Simulation summary

Hf1 O8 Ti1 Zr2 (Cmm2) was studied in HSE06, where its theoretical smallest direct gap equals 4.264 eV.
Within PBE+U, Ca2NiWO6 (P21/c) is found to have a net magnetic moment of 0.2 μB/atom.
Within PBE, Au1 Ga1 O2 (P6_3/mmc) is found to have a density of 9.882 g/cm³, a mean distance to the nearest neighbour of 2.047 Å, a lattice constant a of 3.053 Å, a lattice constant c of 12.44 Å and a mean distance from the Au site to its 2 nearest neighbours of 2.107 Å.
Within r²SCAN, K1 La1 O6 Ti1 Zr1 (P2/m) (at 6 gigapascals) is found to have a volume of 13 Å³/atom.
In2Te3 (R-3m) (at 4.5 GPa) was studied in PBE+D3(BJ), where its elastic constant C33 equals 91.04 GPa and its elastic constant C44 equals 23.62 GPa.
Within PBEsol, fluorite TiO2 (remark: doubtful) is found to have a lowest optical phonon at the zone centre (negative if imaginary) of 45.64 cm⁻¹.
Within SevenNet-0 (machine-learned potential), Sr2MnO4 (I4/mmm) (at 6 GPa) is found to have a volume of 13 Å³/atom. When Sr2MnO4 (I4/mmm) at ambient pressure is measured, the volume is 12.80 Å³/atom (diffraction).
Within r²SCAN, Ag4 Au3 In5 (Cm) ((010) biaxial strain, ε = -0.75%) is found to have a density of states within about 0.4 eV of the Fermi level of 0.277 states/eV per atom and a mean in-plane stress, positive in tension of -1.130 GPa.
Within PBEsol, ThBiSe (P4/nmm) is found to have a volume of 27 Å³/atom.
Cs1 F4 Ga1 (I-4m2) was studied in PBEsol, where its elastic constant C44 equals 9.15 GPa.
Within r²SCAN, manganite (HMnO2) (at 4 gigapascals) is found to have a largest spin moment on one atom of 3.661 μB.
Mg4 O7 Zn3 (Imm2) was studied in PBE, where its hole mass (harmonic mean over directions) equals 2.157 m_e.